Calculations on ZnSiN2 (I-42d) with PET-OMAD-S (machine-learned potential) (remark: without LO-TO splitting) yield a highest zone-center phonon frequency of 870 cm⁻¹.

Calculations on Sr4ZnAu (P4/mmm) with DFT (PBEsol) (remark: without LO-TO splitting) yield a highest zone-center phonon frequency of 123 cm⁻¹.

With r2SCAN meta-GGA, we obtain for B2 PdCu (Pm-3m) (-1% biaxial strain in the (111) plane) (remark: without LO-TO splitting) a highest zone-center phonon frequency of 225 cm⁻¹.

Calculations on LiSn2Br5 (P1) with DFT (PBEsol) (remark: without LO-TO splitting) yield a highest zone-center phonon frequency of 316 cm⁻¹.

With r2SCAN meta-GGA, we obtain for Li2Mg2TlGaO6 (C2) (+0.75% biaxial strain in the (001) plane) (remark: without LO-TO splitting) a highest zone-center phonon frequency of 590 cm⁻¹.

Calculations on NbV2C (Cmcm) with r2SCAN meta-GGA (remark: without LO-TO splitting) yield a highest zone-center phonon frequency of 565 cm⁻¹.

Calculations on chalcopyrite ZnGeAs$_2$ (I$\bar{4}$2d, No. 122) with DFT (PBEsol) (remark: without LO-TO splitting) yield a highest zone-center phonon frequency of 268 cm⁻¹. Experiment gives it a highest zone-centre phonon of 276 cm⁻¹ (room-temperature micro-Raman).

Calculations on Y2O2Te (I4/mmm) with r2SCAN meta-GGA (remark: without LO-TO splitting) yield a highest zone-center phonon frequency of 518 cm⁻¹.

Calculations on In4AlPAs4 (Imm2) with HSE06 hybrid DFT (remark: without LO-TO splitting) yield a highest zone-center phonon frequency of 357 cm⁻¹.

With HSE06 hybrid DFT, we obtain for CaHfPt$_2$Sn (I$\bar{4}$m2, No. 119) (on the lattice of CaTiPt2Sn) (remark: without LO-TO splitting) a highest zone-center phonon frequency of 212 cm⁻¹.

With PET-OMat-S (machine-learned potential), we obtain for W2Nb (Cmmm) (on the lattice of W2Re) (remark: without LO-TO splitting) a highest zone-center phonon frequency of 284 cm⁻¹.

With DFT (PBEsol), we obtain for ordered W$_{0.5}$Mo$_{0.5}$Ru (Pmmm, No. 47) (remark: without LO-TO splitting) a highest zone-center phonon frequency of 229 cm⁻¹.

With r2SCAN meta-GGA, we obtain for tetragonal BaPbO$_3$ (-1% biaxial strain in the (100) plane) (remark: without LO-TO splitting) a highest zone-center phonon frequency of 638 cm⁻¹.

With vdW-DF-cx, we obtain for HBr phase III (remark: without LO-TO splitting) a highest zone-center phonon frequency of 1892 cm⁻¹.

Calculations on Ti$_3$Pt$_4$ (I4/mmm, No. 139) (on the lattice of Ti3Cu4) with r2SCAN meta-GGA (remark: without LO-TO splitting) yield a highest zone-center phonon frequency of 335 cm⁻¹.

Calculations on Sr$_2$CaTe$_3$ (P$\bar{3}$m1, No. 164) with PET-OMAD-S (machine-learned potential) (remark: without LO-TO splitting) yield a highest zone-center phonon frequency of 201 cm⁻¹.